Computed values

At the PBEsol level, RbCuAg2Se2 (space group C2/m) shows a mean atomic volume of 28.7 A^3/atom. According to LAK, NbAg (space group P4/mmm) has a mean atomic volume of 18.6 A^3/atom. According to PBEsol, rhombohedral Al12NiCo3Ta8 (space group R-3m, #166) (at 7.5 GPa) has a mean atomic volume of 13.9 A^3/atom. At the PET-OMat-S (machine-learned potential) level, monoclinic Hg2Sr3P4 (space group C2/m, #12) shows a mean atomic volume of 25.2 A^3/atom. At the MEAM (force field) level, monoclinic Ni8Co4Fe (space group C2/m, #12) (at 6 GPa) shows a mean atomic volume of 10.8 A^3/atom. According to r2SCAN+SOC, trigonal InZn2Sb2 (space group P-3m1, #164) has a mean atomic volume of 25.0 A^3/atom. According to PET-OMat-S (machine-learned potential), monoclinic Ni2YbO4 (space group C2/m, #12) has a mean atomic volume of 12.1 A^3/atom. At the MACE-MPA-0 (machine-learned potential) level, TaTiCo3Cu (space group R3m) (+1.6% uniaxial strain along [0001]) shows a mean atomic volume of 12.9 A^3/atom. According to r²SCAN, orthorhombic Ta2TiC (space group Cmmm, #65) has a mean atomic volume of 15.1 A^3/atom. At the PBEsol level, Ni4Cu5Ru3 (space group P3m1) shows a mean atomic volume of 11.8 A^3/atom. According to MACE-MPA-0 (machine-learned potential), FePdNi (space group C2/m) has a mean atomic volume of 13.0 A^3/atom. According to PBEsol, InAlSb2 (space group P-4m2) (at 2 GPa) has a mean atomic volume of 30.6 A^3/atom. According to PBEsol, monoclinic Ba2Ca2Zn2AsPBi2 (space group Cm, #8) has a mean atomic volume of 28.5 A^3/atom. According to rev-vdW-DF2, As2SSe2 (space group R-3m) (at 8 GPa) has a mean atomic volume of 19.6 A^3/atom. When GaP (F-43m) at ambient pressure is measured, the volume is 20.24 Å³/atom (diffraction). According to SCAN+rVV10, wurtzite GaP (at 4 GPa) has a mean atomic volume of 19.2 A^3/atom. Experimentally, C5H5NO3S (P21/c) at ambient pressure has a volume of 10.26 Å³/atom (298 K, diffraction). At the r2SCAN+D3(BJ) level, monoclinic C5H5NO3S (space group P2_1/c, #14) (at 3 GPa) shows a mean atomic volume of 8.5 A^3/atom. At the PBEsol level, tetragonal In3Rh2Ru (space group P4/mmm, #123) shows a mean atomic volume of 16.2 A^3/atom. According to MACE-MPA-0 (machine-learned potential), trigonal Sn2GaAlCa2H2 (space group P3m1, #156) has a mean atomic volume of 20.4 A^3/atom. According to r²SCAN, orthorhombic CuLi7 (space group Pmmm, #47) has a mean atomic volume of 18.1 A^3/atom. At the AM05 level, tetragonal InIr4Ca2Si3 (space group P-4m2, #115) shows a mean atomic volume of 17.5 A^3/atom. Experimentally, Al2CuO4 (Fd-3m) has a volume of 9.33 Å³/atom (diffraction). According to r²SCAN, cubic Al2CuO4 (space group Fd-3m, #227) has a mean atomic volume of 9.4 A^3/atom. At the PBEsol level, rhombohedral HgPb3STe3 (space group R3m, #160) shows a mean atomic volume of 29.7 A^3/atom. According to MACE-MPA-0 (machine-learned potential), Ru2NiAl3 (space group P4/mmm) (-0.8% uniaxial strain along [001]) has a mean atomic volume of 13.1 A^3/atom. According to r2SCAN+rVV10, PtMoTe4 (space group C2/m) has a mean atomic volume of 26.0 A^3/atom.